Calculated properties

Task: estimate the PBEsol result for SiO2 [C2221] (+2% uniaxial strain along [001]).
Answer: strain energy 0.565 meV atom⁻¹ and σ (uniaxial, tension positive) 0.773 GPa

Q: What does PBE give for La2SSe2 [P-6m2] (-0.5% biaxial strain in the (10-10) plane)?
A: The strain energy is 0.382 meV atom⁻¹ and the average in-plane stress (tensile positive) is -0.322 GPa.

Q: What does r2SCAN give for H2ZrTeO6 [R-3] (at 4 GPa)?
A: The (V − V0)/V0 is -1.722 %.

Q: What does PBEsol give for ordered In0.75Ga0.25P0.75Sb0.25 [Pm] (-0.5% uniaxial deformation along [010])?
A: The calculated VBM–CBM gap is 0.0 eV.

Experiment gives Rb2AgI3 (Pnma) a volume of 41.90 Å³/atom (diffraction).
Task: estimate the r2SCAN result for Rb2AgI3 [P-3m1].
Answer: V/N 42 A^3/atom

Task: estimate the PBE+D3(BJ) result for ordered InSe0.75S0.25 [P-6m2].
Answer: mass density 5.351 g/cm^3, mean distance to the closest neighbouring atom 2.624 Å, cell length a 3.988 Å and cell parameter along the c axis 32.82 Å

Q: What does PBEsol give for Ni3Zn3GaSb [Amm2]?
A: The V/N is 13 A^3/atom.

Q: What does PBEsol give for PbCaF4 [R-3m]?
A: The incompressibility is 80 GPa.

When FePO4 (Pnma) is measured, the ordered moment is 4.15 μB (for Fe, at 2 K, by neutron diffraction, on a powder).
Q: What does HSE06 give for ferric orthophosphate-II (FM ordering)?
A: The largest local spin magnetic moment μ_spin is 4.285 μ_B.

Q: What does PET-MAD-S 1.6 (machine-learned potential) give for ordered Ta0.5Nb0.5N [P3m1] (+2% axial strain along [11-20] at fixed cross-section)?
A: The strain energy is 6.266 meV atom⁻¹ and the σ (uniaxial, tension positive) is 9.090 GPa.

Q: What does WC give for Ru3Co5 [Pmm2] (at the lattice parameters of Fe3Co5)?
A: The magnetic moment per atom is 0.8 Bohr magnetons per atom.

Experimentally, unstrained Ni2MnSn (L21, Fm-3m) has a saturation moment per atom of 1.01 μB.
Q: What does PBE give for Ni2MnSn [Fm-3m] (on the lattice of Ni2MnGa)?
A: The magnetic moment per atom is 0.9 Bohr magnetons per atom.

Task: estimate the PBE result for dinickel germanide [Pnma] (biaxial ε∥ = -0.75%, (010) plane).
Answer: density of states within about 0.4 eV of the Fermi energy 0.494 states/eV per atom, strain energy 0.858 meV atom⁻¹ and average in-plane stress (tensile positive) -1.530 GPa

Task: estimate the TASK result for Al3P2As [P3m1] (+3.38% shear, axes [11-20] and [1-100]).
Answer: calculated lowest direct band-gap energy E_dir 3.346 eV

Task: estimate the rev-vdW-DF2 result for ordered Ge0.5Sn0.5BrI [R3m].
Answer: mass density 4.818 g/cm^3, mean distance to the closest neighbouring atom 2.993 Å, cell length a 4.253 Å, cell parameter along the c axis 39.93 Å and mean Ge-site bond distance (CN = 6) 2.951 Å

Task: estimate the PBE result for ZrTi2NiSi4 [Pm] (+4.5% shear strain between [100] and [010]).
Answer: mean distance to the closest neighbouring atom 2.450 Å, minimum distance from Si to its nearest neighbors 2.323 Å and distance from silicon to the furthest atom in its first coordination sphere 2.918 Å